[r2SCAN] MnBeB3 (P21/m): modulus of rigidity (G) = 199 GPa, elastic modulus (E) = 469 GPa
[r2SCAN] cubic Ni4Al3Ge (Im-3m): modulus of rigidity (G) = 71 GPa, elastic modulus (E) = 188 GPa
[r2SCAN] tetragonal Fe4GeSe6 (P-4m2): modulus of rigidity (G) = 14 GPa, elastic modulus (E) = 33 GPa
[r2SCAN] trigonal Sn4Sb (P-3m1): modulus of rigidity (G) = 23 GPa, elastic modulus (E) = 56 GPa
[r2SCAN] cubic FeSe2: modulus of rigidity (G) = 108 GPa, elastic modulus (E) = 251 GPa
[r2SCAN] tetragonal Pd4ZnAl3 (P4/mmm): modulus of rigidity (G) = 52 GPa, elastic modulus (E) = 141 GPa
[r2SCAN] trigonal Hf4Al3SiC7 (P3m1): modulus of rigidity (G) = 175 GPa, elastic modulus (E) = 411 GPa
[r2SCAN+U] monoclinic Fe2O3 (C2/m): modulus of rigidity (G) = 40 GPa, elastic modulus (E) = 111 GPa [lab value: Fe2O3 (R-3c): Young's modulus = 228 GPa (298 K); Fe2O3 (hematite, R-3c): shear modulus = 91 GPa (298 K)]